First-principles data

[DFT (r2SCAN)] Zr2MoAl3 (Cmcm): average energy of a set of vacancies = 2.43 eV
[DFT (r2SCAN)] Pd5SnP (P4/mmm): shear modulus = 44 GPa, Young's modulus = 121 GPa
[DFT (r2SCAN)] ordered Hf0.2Ti0.8Ni3 (P63/mmc): shear modulus = 100 GPa, Young's modulus = 259 GPa
[RPBE] V3AuC2 (R-3m), (0001) surface: E_ads(S) from RPBE = 0.29 eV
[DFT (r2SCAN)] Ta2OsHg (P4/nmm): magnetic moment per atom = 0.00 μB/atom
[DFT (r2SCAN)] Cs6Pd3C4 (R-3): shear modulus = 10 GPa, Young's modulus = 27 GPa
[hybrid DFT (HSE06)] La3ThW6O24 (P1): magnetic moment per atom = 0.00 μB/atom
[DFT (r2SCAN)] BaLaZr3Os2SnS (P4/nmm): shear modulus = 44 GPa, Young's modulus = 112 GPa
[DFT (r2SCAN)] (101)-oriented LiLaPd6B surface (P42/mmc): surface energy = 1.28 J m-2
[r²SCAN+rVV10] TlP (P-3m1): formation enthalpy = 0.05 eV/atom
[DFT (r2SCAN)] Mg9Zn3GeSe13 (R3): volume = 25.8 A^3/atom
[r²SCAN+rVV10] (21-30)-oriented GaAl5P6 surface (P31m): surface energy = 1.06 J m-2
[an estimate of Ce³⁺'s light (PBEsol ΔSCF and a learned potential's force constants)] ordered Li4Sr1.5Ca1.5Si2N6 (P2): estimated ΔE_Stokes(Ce³⁺) = 0.26 eV, estimated FWHM of each of the two Ce³⁺ emission bands at 300 K = 207 meV
[hybrid DFT (HSE06)] Cd2SiTe4 (I-4): calculated smallest direct gap = 1.85 eV
[HSE06+D3] Pb2UO5 (C2/c): formation enthalpy = -2.16 eV/atom
[DFT (r2SCAN)] Mg6ScZr5N12 (P2/m): shear modulus = 124 GPa, Young's modulus = 304 GPa
[r²SCAN+U+rVV10] Cs2Ni5Mn2Al2O14 (P-1) (remark: the magnetic order is undecided): magnetic moment per atom = 0.08 μB/atom
[r²SCAN+rVV10] Os2TiSi (Fm-3m): ρ = 14.11 g/cm3, energy above the convex hull of competing phases = -75 meV atom⁻¹, atomization energy per atom = 7.44 eV/atom
[r²SCAN+rVV10] BaLa6ThAs7O (P4/mmm): bulk modulus B0 = 74 GPa
[band alignment in G0W0 (on r²SCAN's bands)] (0001)-oriented Ga2AlS4 surface (P63/mmc): E_vac − E_VBM at the G0W0 level = 8.69 eV, electron affinity χ of the lowest-energy surface from G_0W_0 = 5.82 eV
[optB88-vdW] Ba2PdGaSi2 (Pmm2): ρ = 5.27 g/cm3, energy above the convex hull of competing phases = 30 meV atom⁻¹, total DOS at the Fermi energy = 0.38 per eV per atom
[DFT (r2SCAN)] MgSc2Se4 (Pmma): magnetic moment per atom = 0.00 μB/atom
[DD-RSH-CAM] Ca2NF (I41/amd), atoms: as cut: calculated DD-RSH-CAM band gap = 3.59 eV
[DFT (r2SCAN)] LaTaNi2Si2 (P-6m2): formation enthalpy = -0.72 eV/atom